Compound  Space group  Theory  Result  measured
Co2MnSi  P4/mmm  DFT (r2SCAN)  interband ε_2 at 0.5 eV 28; interband ε_2 at 0.75 eV 26; interband ε_2 at 1 eV 24; interband ε_2 at 1.25 eV 18; interband ε_2 at 1.5 eV 14; interband ε_2 at 2 eV 15  -
orthorhombic Zn4Au2Y  Cmmm  DFT (r2SCAN)  average Bader volume of Y 15.4 Å³; average Bader volume of Au 25.4 Å³; average Bader volume of Zn 14.6 Å³  -
Sc4IrPd2Zn  R-3m  DFT (r2SCAN)  volume per atom 17.7 Å³ per atom  -
monoclinic TlKF2  P21/m  hybrid DFT (HSE06)  calculated bandgap energy 4.01 eV  -
orthorhombic In5RuSc6  Cmmm  DFT (r2SCAN)  EFG tensor eigenvalue V_zz for Ru 3.78 ×10²¹ V/m²; asymmetry parameter of the electric field gradient at Ru 0.49; Ru quadrupolar coupling magnitude 42.0 MHz; highest Ru NQR frequency 12.1 MHz  -
hexagonal Nb3PTe3  P63/m  DFT (r2SCAN)  ρ × λ (worst axis) 65.0 ×10⁻¹⁶ Ω m²  -
V2O3  P21/c  r2SCAN+U  formation energy from the elements -2.42 eV per atom  V2O3 (hexagonal, R-3c): formation enthalpy -1218.8 kJ/mol (298 K)
tetragonal K5Te3  I4/m  r2SCAN+rVV10  volume per atom 37.0 Å³ per atom  volume 37.56 Å³/atom (diffraction)
Hf4AlGe  P4/mcc  DFT (r2SCAN)  Al quadrupolar coupling magnitude 4.71 MHz; highest Al NQR frequency 1.41 MHz; EFG tensor eigenvalue V_zz for Ge 12.8 ×10²¹ V/m²; asymmetry parameter of the electric field gradient at Ge 0.00; Ge quadrupolar coupling magnitude 60.5 MHz; highest Ge NQR frequency 10.1 MHz  -
orthorhombic Sn2Ir  Cmce  DFT (r2SCAN)  density of states at the Fermi level 0.28 per eV per atom  -
tetragonal NiRb2Cl5  I4mm  r2SCAN+U+rVV10  minimum Ni–Cl interatomic distance 2.23 Å; minimum Rb–Cl interatomic distance 3.38 Å  -
rhombohedral PdMn3O8  R-3m  hybrid DFT (HSE06)  calculated min. direct gap 3.09 eV  -
orthorhombic niobium ditelluride  Fmm2  r2SCAN+rVV10  formation energy from the elements -0.54 eV per atom  -
tetragonal AuMoTa2  P4/mmm  DFT (r2SCAN)  average Bader volume of Ta 15.0 Å³; average Bader volume of Mo 17.2 Å³; average Bader volume of Au 21.4 Å³  -
Rb2MgGeTe4  I-42m  r2SCAN+rVV10  DOS effective mass m_d* of the conduction band 0.41 m_0; N_C (300 K) 6.5e+18 per cm³; gap to the next-higher conduction band 2.53 eV; m_h* 0.85 m_0; DOS effective mass m*_DOS (holes) 2.9 m_0; N_v at room temperature 1.2e+20 per cm³  -
cubic NbTa2Ti  Fm-3m  DFT (r2SCAN)  density of states at the Fermi level 1.40 per eV per atom  -